crystal; symmetry; functional; volume [Å³/atom]; measured
Cu7Si; Fm-3m; r2SCAN-L; 11.8; -
zinc-blende InP; F-43m; PET-MAD-S 1.6 (machine-learned potential); 25.7; volume = 25.27 Å³/atom (diffraction)
rock-salt CaSe; Fm-3m; PET-OMAD-S (machine-learned potential); 25.3; -
AgLiYBa; I4/mmm; DFT (PBEsol); 28.1; -